Computed values

* 4H-ZnSe (P63mc): GLLB-SC calculated lowest direct bandgap 2.311 eV; vs experimental value: ZnSe (F-43m): band gap = 2.6 eV (0 K)
* bismuth indium selenide BiInSe<sub>3</sub> (R3m), sheet, 2-layer slab: PBE0@PBE calculated lowest direct bandgap 2.004 eV
* LiLa2TaO6 (P21/c), (010) surface, 5.8 Å film: HSE06@PBE calculated lowest direct bandgap 4.851 eV
* TlI (Fm-3m), (110) surface, 10.1 Å film: PBE0@PBE calculated lowest direct bandgap 4.040 eV; vs experimental value: bulk TlI (Cmcm): band gap = 2.87 eV (single crystal, 2 K, polarised reflectance)
* antifluorite Li2S (Fm-3m), (111) surface, 13.1 Å film: PBEsol calculated lowest direct bandgap 3.556 eV
* 2H-SiC (P63mc), (11-20) surface, 9.2 Å film, hydrogen-capped: GLLB-SC calculated lowest direct bandgap 4.633 eV; vs experimental value: bulk SiC (cubic, F-43m): smallest direct gap = 6.0 eV (300 K)
* Cd3Zn2Se4Te (Cm), (010) surface, 8.6 Å film: SCAN calculated lowest direct bandgap 1.790 eV
* ordered W<sub>0.5</sub>Mo<sub>0.5</sub>Te<sub>2</sub> (C2/m), sheet, 1-layer slab: RPBE calculated lowest direct bandgap 1.109 eV
* BN (P-6m2), sheet, 4-layer slab: HSE06@PBE calculated lowest direct bandgap 5.840 eV; vs experimental value: BN (hexagonal (h-BN), P63/mmc): smallest direct gap = 6.4 eV (film, 300 K, photocurrent spectroscopy)
* MgZn3S4 (Pmn21), (100) surface, 9.6 Å film: PBE+D3(BJ) calculated lowest direct bandgap 3.144 eV; vs experimental value: Zn0.75Mg0.25S (alloy, P63mc): band gap = 3.95 eV (film, 300 K, optical transmission)
* sodium barium phosphide NaBaP (P-62m), (10-10) slab, 6.8 Å slab: B3LYP calculated lowest direct bandgap 1.369 eV
* cubic diamond (C), (1 1 0) slab, H-passivated thin film, t = 5.0 Å: HSE06@PBE calculated lowest direct bandgap 3.180 eV; vs experimental value: bulk C (diamond, Fd-3m): smallest direct gap = 7.3 eV (Γ25'v to Γ15c)
* 2H-GaCuO<sub>2</sub> (P6<sub>3</sub>/mmc), (10-10) slab, 10.5 Å slab: r2SCAN+D3(BJ)-ATM calculated lowest direct bandgap 1.516 eV; vs experimental value: bulk GaCuO2 (Pna21): band gap = 1.47 eV (powder, diffuse reflectance absorption edge)
* ordered Sn<sub>0.5</sub>Si<sub>0.5</sub>O<sub>2</sub> (P-42<sub>1</sub>m): PBE calculated lowest direct bandgap 1.732 eV
* calcium magnesium sulfide CaMgS<sub>2</sub> (R-3m): HSEsol calculated lowest direct bandgap 4.485 eV
* AlN (F-43m), (110) surface, 9.3 Å film: PBE0@PBE calculated lowest direct bandgap 4.831 eV; vs experimental value: AlN (F-43m): smallest direct gap = 5.93 eV (film, spectroscopic ellipsometry)
* ordered WS<sub>1.5</sub>Se<sub>0.5</sub> (P2/m), sheet, 2-layer slab: HSE06 calculated lowest direct bandgap 2.111 eV
* Mg<sub>3</sub>STe<sub>2</sub> (P-3m1), (11-20) slab, 10.0 Å slab: HSE06 calculated lowest direct bandgap 1.198 eV
* sinoite (Si<sub>2</sub>N<sub>2</sub>O), (0 1 0) slab, 11.0 Å slab: PBE0@PBE calculated lowest direct bandgap 5.501 eV
* SnGePI (Pmn2<sub>1</sub>), sheet, 2-layer slab: LDA (remark: doubtful: the k-points may have missed a band edge, or a crossing of bands) calculated lowest direct bandgap 1.008 eV
* Si, (1 1 0) slab, H-passivated thin film, t = 15.4 Å: PBEsol calculated lowest direct bandgap 0.749 eV; vs experimental value: bulk Si (Fd-3m): smallest direct gap = 3.4 eV (300 K)
* BiSbTe<sub>3</sub> (R3m), sheet, 3-layer slab: HSE06@PBE calculated lowest direct bandgap 0.558 eV
* rubidium fluoride RbF (Fm-3m), (0 0 1) slab, 13.7 Å slab: HSE06@PBE calculated lowest direct bandgap 6.948 eV; vs experimental value: bulk RbF (Fm-3m): optical gap = 9.5 eV (lowest absorption peak)
* CdHgTe2, (11-20) film, about 9 Å thick ({110} on the underlying cubic axes), with Se for the outermost Te: PBE calculated lowest direct bandgap 0.751 eV
* GaAlNP (P3m1), (11-20) slab, 7.0 Å slab: HSE03 calculated lowest direct bandgap 1.878 eV
* gallium aluminum oxide GaAlO<sub>3</sub> (R3c): HSE06@PBE calculated lowest direct bandgap 5.758 eV; vs experimental value: GaAlO3 (alloy, R-3c): band gap = 6.45 eV (film, XPS energy-loss onset)
* ordered In<sub>0.2</sub>Al<sub>0.8</sub>P (R3m), (11-20) slab, 7.8 Å slab: PBEsol calculated lowest direct bandgap 1.479 eV
* GeSb2Se4 (R3m), sheet, 1 layer: r2SCAN+rVV10 calculated lowest direct bandgap 0.506 eV
* zinc-blende GaP (F-43m), (110) surface, 3.8 Å film: PBEsol calculated lowest direct bandgap 1.995 eV; vs experimental value: bulk GaP (zincblende, F-43m): smallest direct gap = 2.78 eV (300 K, at zone centre)
* ordered Zr<sub>0.5</sub>Hf<sub>0.5</sub>O<sub>2</sub> (Pmmn), (0 1 0) slab, 3.5 Å slab: r²SCAN calculated lowest direct bandgap 4.241 eV
* AgInGe<sub>2</sub>O<sub>6</sub> (R-3), (11-20) slab, 5.2 Å slab: HSE06@PBE calculated lowest direct bandgap 2.732 eV
* Sb<sub>2</sub>SeTe<sub>2</sub> (R3m): HSEsol calculated lowest direct bandgap 0.284 eV; vs experimental value: Sb2SeTe2 (alloy, R-3m): band gap = 0.24 eV (300 K, infrared transmission)